DFT results

- K$_{2}$Ag$_{2}$SeTe [P4mm], +1.6% strain applied along the [001] axis: HSE06@PBE calculated bandgap 1.39 eV
- Al5P2As3 [I-4m2], +2% uniaxial strain along [100], other dimensions held: DFT-HSE06 calculated bandgap 2.06 eV
- Sr$_{3}$P$_{4}$ [Fdd2], under uniaxial strain of +4.5% in the [001] direction, other dimensions fixed: DFT-PBE calculated bandgap 0.98 eV
- zinc-blende SiC, (001)-plane biaxial strain: -1%: GW (G₀W₀@PBE) calculated bandgap 2.14 eV; vs lab value: unstrained SiC (3C, F-43m): band gap = 2.2 eV (298 K)
- BaFCl [P4/nmm]: DFT (LDA) calculated bandgap 5.07 eV
- CdVBiO$_{6}$ [P$\bar{1}$], lattice parameters set to CdTaVO$_{6}$ values: PBEsol0 calculated bandgap 2.89 eV
- corundum-type Ti$_{2}$O$_{3}$, (0001) biaxial strain, ε$_{∥}$ = +3%, ε$_{⊥}$ = 0: DFT-PBEsol calculated bandgap 0.00 eV; vs lab value: unstrained Ti2O3 (R-3c): band gap = 0.1 eV
- InGaSSe [P$\bar{6}$m2]: DFT-HSE06 calculated bandgap 1.45 eV
- TaPO [P2$_{1}$/c]: AM05 calculated bandgap 0.00 eV
- cubic perovskite SrNbO$_{3}$, under uniaxial strain of -1.5% in the [110] direction, other dimensions fixed: DFT (LDA) calculated bandgap 0.00 eV
- MnNbAs2 [P-3m1], +2% biaxial strain in the (0001) plane: DFT (LDA) calculated bandgap 0.00 eV
- SrPbF$_{4}$ [R$\bar{3}$m], (0001)-plane biaxial strain: -2%: HSE06@PBE calculated bandgap 5.86 eV
- InAl$_{3}$O$_{6}$ [Cm]: HSE06@PBE calculated bandgap 4.22 eV
- CaTiO$_{3}$ [P4mm], lattice parameters set to PbTiO$_{3}$ values: DFT-PBEsol calculated bandgap 2.27 eV; vs lab value: unstrained CaTiO3 (Pnma): band gap = 3.3 eV (powder, diffuse reflectance)
- CoPdGe [P3m1]: DFT (LDA) calculated bandgap 0.00 eV
- Co$_{2}$GeSi [P2$_{1}$], +1.5% strain applied along the [100] axis: DFT (LDA) calculated bandgap 0.00 eV
- Sn2Ge2SSe3 [Pm], +2.4% biaxial strain in the (001) plane, other dimensions held: PBE0 calculated bandgap 1.85 eV
- TiCoSi [P$\bar{6}$2m], -1.5% strain applied along the [0001] axis: optB88-vdW calculated bandgap 0.00 eV
- ZrS$_{2}$ [P4$_{2}$/nmc]: HSE06@PBE calculated bandgap 1.89 eV; vs lab value: ZrS2 (1T, P-3m1): band gap = 1.68 eV
- FePt3 [P4/mmm], at 1.5 GPa: PW91 calculated bandgap 0.00 eV
- InSbTe3 [R3m], on the lattice of BiSbTe3: r²SCAN+rVV10 (remark: doubtful: so small a gap may close between the k-points) calculated bandgap 0.10 eV
- GaBN$_{2}$ [P3m1], (0001)-plane biaxial strain: +0.8%: DFT (LDA) calculated bandgap 3.10 eV
- Cr2WMoN4 [P3m1], -1% biaxial strain in the (0001) plane: DFT-PBE calculated bandgap 0.00 eV
- HgCdSe$_{2}$ [P3m1], lattice parameters set to HgZnSe$_{2}$ values: PBE0 calculated bandgap 1.53 eV